TiNbC2 (P4/mmm, #123); DFT (PBEsol); B0: 296 GPa
InAlP2 (P-4m2), on the lattice of GaAlP2; DFT (PBE); calculated energy gap: 1.48 eV; vs expt.: Al0.5In0.5P (alloy, F-43m): smallest direct gap 2.69 eV (film, 5 K)
rock-salt SrTe (Fm-3m, #225); MS2; effective mass of electrons: 0.36 m₀
WNbCSi (P3m1, #156); r2SCAN meta-GGA; volume per atom: 13.2 Å3/atom
B2 NiAl (Pm-3m, #221); DFT (PBEsol); a-axis lattice constant: 2.863 Å; D_calc: 6.065 g/cm^3; ⟨dNN⟩: 2.479 Å; average distance d_avg from Ni to the 8 nearest atoms: 2.479 Å; vs expt.: a = 2.88 Å, density 5.9 g/cm³ (298 K)
zinc-blende Si0.5Ge0.5, biaxial ε∥ = -0.5%, (001) plane; GW (G0W0@PBE); calculated energy gap: 0.96 eV; vs expt.: Si0.5Ge0.5 (alloy, amorphous): optical gap 1.43 eV (film, hydrogenated a-Si,Ge:H, about 50 at.% Ge, magnetron sputtered, Tauc plot)
4H hexagonal Ag, pressure: 2.5 GPa; DFT (PBEsol); product of resistivity and electron mean free path in the ab plane: 8.356 10⁻¹⁶ Ω m²; ρ × λ parallel to the c axis: 8.664 10⁻¹⁶ Ω m²
AlBP2 (P3m1, #156), biaxial ε∥ = -0.5%, (11-20) plane; DFT (PBEsol); out-of-plane strain normal to (11-20): 0.244 %
Al4P3N (R3m, #160); DFT (PBEsol); B0: 98 GPa
NiSi2 (Fm-3m, #225), +1.5% [001]/[110] shear strain; GFN1-xTB (tight binding); energy relative to the unstrained structure: 0.251 meV atom⁻¹; shearing stress (τ): 0.301 GPa
B2 RuGa (Pm-3m, #221), pressure: 3 GPa; DFT (PBEsol); a-axis lattice constant: 2.977 Å; D_calc: 10.75 g/cm^3; ⟨dNN⟩: 2.578 Å; minimum first-shell coordination distance d_min of Ru: 2.578 Å; longest Ru bond length in the first coordination shell: 2.578 Å; ΔV/V0: -1.282 %; vs expt.: RuGa (CsCl type, Pm-3m) at ambient pressure: a = 3.01 Å
ordered In0.75Al0.25N (R-3m, #166); DFT (PBEsol) (remark: without LO-TO splitting); highest Γ-point phonon frequency: 605 cm⁻¹
LuHgSn (F-43m, #216); r2SCAN meta-GGA (remark: doubtful: it includes the strain energy of another functional's geometry); E_f: -0.27 eV per atom
naquite (FeSi); DFT (PBEsol) (remark: doubtful: the gap is so narrow that the bands may be crossed or inverted); calculated Eg (direct): 0.153 eV; vs expt.: smallest direct gap 0.07 eV (cubic FeSi (B20), single crystal, 7 K, spectroscopic ellipsometry)
NbIr (Pmma, #51); DFT (PBE); electronic density of states near the Fermi level (within about 0.2 eV): 1.007 states/eV per atom; ⟨vF⟩: 4.093 10⁵ m/s
hcp Zr, pressure: 2 GPa; optB86b-vdW; electronic density of states near the Fermi level (within about 0.2 eV): 1.014 states/eV per atom; ⟨vF⟩: 3.373 10⁵ m/s